DFT results

Task: estimate the DFT-PBEsol result for SnPbSi₂Ge₄ (P3m1) (1/1 superlattice).
Answer: volume 25 Å³ per atom

Q: What does DFT (LDA) give for TaN (tantalum mononitride) (I4₁md)?
A: The hole mass (harmonic mean over directions) is 0.170 m_e.

Q: What does DFT (LDA) give for a two-dimensional crystal of VS₂ (vanadium disulfide) (remark: doubtful)?
A: The work function is 6.2 eV.

Q: What does rVV10 give for a sheet of GeBi2SeTe3 (two layers, turned 180°, Se over a deeper Te)?
A: The binding energy of the two layers is 0.391 J/m².

Task: estimate the rev-vdW-DF2 result for a two-dimensional crystal of PbSe (lead(II) selenide) (2L, parallel, top-layer Pb over bottom-layer Se) (remark: doubtful).
Answer: electron affinity 6.0 eV

Q: What does revPBE give for PbCl₂ (lead dichloride) (Fm3̄m)?
A: The volume is 30 Å³ per atom.
When PbCl2 (Pnma) is measured, the volume is 25.91 Å³/atom (diffraction).

Q: What does RPBE give for ZrTaMo (Cmmm) (1/1 superlattice) (remark: doubtful: it includes the strain energy of another functional's geometry)?
A: The energy of formation is 0.1 eV per atom.

Q: What does rev-vdW-DF2 give for a sheet of MoS2?
A: The ionization potential is 6.1 eV.

Q: What does DFT-PBE give for Zn₂SeTe (P3m1)?
A: The mean electron mass is 0.08 electron masses.

Task: estimate the vdW-DF result for W₂Ta₂S₃Te₃Se₂ (P3m1).
Answer: density of states within about 0.4 eV of the Fermi level 0.468 states/eV per atom

Q: What does DFT-PBEsol give for In6P5As (Cm)?
A: The lattice constant a is 7.235 Å, the lattice constant b is 12.53 Å, the lattice constant c is 7.235 Å, the density is 4.932 g/cm³, the mean distance to the nearest neighbour is 2.549 Å and the β of the conventional cell is 109.5 °.

Task: estimate the vdW-DF-cx result for Ni₄SiGe₃ (Pm).
Answer: density of states within about 0.4 eV of the Fermi level 0.314 states/eV per atom

Task: estimate the rev-vdW-DF2 result for HfSSe (P3m1).
Answer: theoretical band gap 0.7 eV

Q: What does hybrid DFT (HSE06) give for a two-dimensional crystal of PtSSe (180°-twisted bilayer, S-on-Pt stacking)?
A: The theoretical smallest direct gap is 1.744 eV.

Q: What does DFT-PBEsol give for PtAs₂ (platinum diarsenide) (C2/c) (remark: doubtful: the k-points may have missed a band edge, or a crossing of bands)?
A: The mean electron mass is 0.29 electron masses.

Q: What does DFT-PBE give for PdPtBiSn (P6̄m2) (2/2 superlattice) (remark: doubtful: the k-mesh, or the interpolation on it, may be too coarse)?
A: The density of states within about 0.4 eV of the Fermi level is 0.489 states/eV per atom.

Q: What does DFT-PBE give for In2AlGaN2As2 (Pmm2) (1 + 1 superlattice)?
A: The theoretical band gap is 0.0 eV.

Task: estimate the DFT-PBEsol result for Ge₂NbSiC₂Sn₂ (P3m1) (1/1 superlattice).
Answer: volume 19 Å³ per atom

Task: estimate the DFT-PBE result for α-ferrous sulphate (Cmcm).
Answer: volume 12 Å³ per atom
Experimentally, FeSO4 (Pnma) has a volume of 11.81 Å³/atom (293 K, diffraction).

Task: estimate the PW91 result for Hf₂C (P4₂/mnm).
Answer: density of states within about 0.4 eV of the Fermi level 0.576 states/eV per atom

Task: estimate the DFT (LDA) result for SnPbSi₄Ge₆ (Pmm2) (1/1 superlattice).
Answer: bulk modulus 72 GPa

Task: estimate the MACE-MPA-0 (machine-learned potential) result for La₄BiSbO₄ (P4/nmm) (2/2 superlattice).
Answer: volume 23 Å³ per atom

Task: estimate the HSE06@PBE result for Li4TeSeO6 (P1) (1 + 1 superlattice).
Answer: theoretical band gap 4.4 eV

Task: estimate the DFT-PBEsol result for AlGaPAs (R3m) (2 + 2 superlattice) (remark: doubtful).
Answer: static permittivity 12